ZnCN2 (zinc carbodiimide) in I-42d, at 2 gigapascals by r2SCAN meta-GGA => atomic volume 12.6 Å3/atom [experiment: ZnCN2 (I-42d) at ambient pressure: volume 13.16 Å³/atom (293 K, diffraction)]
BaMgAg in I4/mmm by r2SCAN meta-GGA => atomic volume 31.9 Å3/atom
Fr2TiCl6 in Fm-3m by PET-MAD-S 1.6+D3(BJ) (machine-learned potential) => atomic volume 29.7 Å3/atom
LaPt2Ag3 in P6/mmm by BLYP => atomic volume 21.7 Å3/atom
Hf2SnSb3 in P-4m2 by PET-OMat-S (machine-learned potential) => atomic volume 24.2 Å3/atom
Ga5AlN2P4 in P3m1, -0.8% equibiaxial strain in (11-20) by r2SCAN meta-GGA => atomic volume 17.0 Å3/atom
NiCu4 in I4/m by WC => atomic volume 11.1 Å3/atom
β-mercury(II) sulfide in F-43m by PET-MAD-S 1.6+D3(BJ) (machine-learned potential) => atomic volume 25.7 Å3/atom [experiment: volume 25.05 Å³/atom (diffraction)]